First-principles data

[rev-vdW-DF2] hexagonal MoReS4 [P-6m2, no. 187], at 3 GPa: a-axis length = 3.129 Å, c-axis lattice parameter = 11.83 Å, crystallographic density D_x = 6.797 g/cm^3, mean nearest-neighbour (NN) spacing = 2.401 Å, shortest Mo–X distance (X in the first shell) = 2.399 Å, distance from molybdenum to the furthest atom in its first coordination sphere = 2.399 Å
[PET-OMat-S (machine-learned potential)] monoclinic ordered CdScIn0.5Ga0.5O4 [C2/m, no. 12], -3% biaxial strain in the (010) plane, other dimensions held: energy relative to the unstrained structure = 24.94 meV/atom, average in-plane stress (tensile positive) = -10.55 GPa
[PBEsol] orthorhombic ordered Zr0.5Ti0.5Si2 [F222, no. 22], +3% uniaxial strain along [001], other dimensions held: density of electronic states g(E) within roughly 0.2 eV on either side of the Fermi level = 0.371 states/eV per atom, energy relative to the unstrained structure = 15.83 meV/atom, uniaxial stress (tension positive) = 10.53 GPa
[PBEsol] MoSi2-type FeAl2: elastic modulus C44 = 172.8 GPa, Hill-averaged Poisson ratio = 0.203, aggregate compressional wave velocity V_P = 7.992 km/s, aggregate shear-wave velocity V_S = 4.881 km/s, Θ_D (elastic) = 691.9 K
[PBEsol] zinc-blende mercury monoxide: calculated bandgap = 0.00 eV; vs experiment: HgO (Pnma): band gap = 2.2 eV (at an unstated temperature)
[PET-OMat-S (machine-learned potential)] hexagonal ordered Ta0.5Nb0.5P [P-6m2, no. 187]: bulk modulus = 162 GPa
[PBEsol] HfNb2CN2 [P3m1], +4.5% shear strain between [1-100] and [0001]: density of electronic states g(E) within roughly 0.2 eV on either side of the Fermi level = 0.390 states/eV per atom, energy relative to the unstrained structure = 16.07 meV/atom, shear stress = 10.28 GPa
[PBE] cubic Cs2PtAuH6 [Fm-3m, no. 225]: density of electronic states g(E) within roughly 0.2 eV on either side of the Fermi level = 0.174 states/eV per atom
[PET-OMat-S (machine-learned potential)] rock-salt rubidium chloride: bulk modulus = 14 GPa; vs experiment: bulk modulus = 15.58 GPa (NaCl structure, ultrasonic)
[PBE] trigonal LaTiO3 (lanthanum titanium trioxide) [P3m1, no. 156]: E_f = -2.92 eV atom⁻¹
[WC] cubic antiperovskite Ca3NBi: average volume per atom = 22.8 Å³ per atom; vs experiment: volume = 23.36 Å³/atom (diffraction)
[PBEsol] La4LiGaO8 [C2/m]: E_f = -3.09 eV atom⁻¹